DFT results

defect chalcopyrite zinc indium selenide by hybrid DFT (HSE06) => computed energy gap 1.9 eV; vs measured: band gap = 1.82 eV (defect chalcopyrite, 298 K)
Co3B (space group Pnma) by DFT (r2SCAN) => computed energy gap 0.0 eV; vs measured: band gap = 0 eV (a metal, no gap)
Li₂MgGa (space group Fm3̄m, #225) by DFT (r2SCAN) => computed energy gap 0.0 eV
K₂CaZrO₄ (space group C2/m, #12) by hybrid DFT (HSE06) => computed energy gap 5.0 eV
CsNaThTe₃ (space group Cmcm, #63) by hybrid DFT (HSE06) => computed energy gap 2.3 eV
CsVF₆ (cesium hexafluorovanadate(V)) (space group R3̄, #148) by hybrid DFT (HSE06) => computed energy gap 5.2 eV
K₃SbS₃ (potassium thioantimonite) (space group R3m, #160) by DD-r2SCANH with spin-orbit coupling => computed energy gap 4.5 eV
Na₂IBr (space group R3̄m, #166) by r2SCAN+rVV10 => computed energy gap 4.0 eV
L-antimony(III) oxyfluoride (space group Pnma, #62) by hybrid DFT (HSE06) => computed energy gap 4.5 eV
RbInSe₂ (rubidium indium diselenide) (space group I4/mcm, #140) by hybrid DFT (HSE06) => computed energy gap 2.7 eV
La₄As₃Te (space group Pm3̄m, #221) by DFT (r2SCAN) => computed energy gap 0.0 eV
wolframite nickel tungstate by r2SCAN+U => computed energy gap 3.1 eV; vs measured: optical gap = 3.0 eV (from a Tauc plot that assumes an indirect gap, at room temperature, by optical absorption, on a platelet of compacted powder)
Tl3In2F7 (space group Amm2) by DFT (r2SCAN) => computed energy gap 2.7 eV
KAu(SO4)2 (space group C2/c) by r2SCAN+rVV10 => computed energy gap 1.9 eV
K₂TiOF₄ (space group P4mm, #99) by hybrid DFT (HSE06) => computed energy gap 5.9 eV
Na2RuPdAs2 (space group P4/nmm) by DFT (r2SCAN) => computed energy gap 0.0 eV
Ca₃SbF₄ (space group P4/mmm, #123) by r2SCAN+rVV10 => computed energy gap 0.0 eV
Na₂Sr₂PbO₅ (space group Cm, #8) by hybrid DFT (HSE06) => computed energy gap 2.7 eV
LaIrSi (space group P2₁3, #198) by hybrid DFT (HSE06) => computed energy gap 0.0 eV; vs measured: band gap = 0 eV (LaIrSi (ZrOS) type, a metal, no gap)
SrNi₂Sb₂ (space group I4/mmm, #139) by DFT (r2SCAN) => computed energy gap 0.0 eV
K₆PtTe₂ (space group Fm3̄m, #225) by DFT (PBE) => computed energy gap 1.2 eV
WB₂Se₃S (space group P3m1, #156) by hybrid DFT (HSE06) => computed energy gap 1.6 eV
AsSeI (space group P2₁/c, #14) by hybrid DFT (HSE06) => computed energy gap 2.0 eV
LaRe₄Ge₂ (space group Cmmm, #65) by DFT (r2SCAN) => computed energy gap 0.0 eV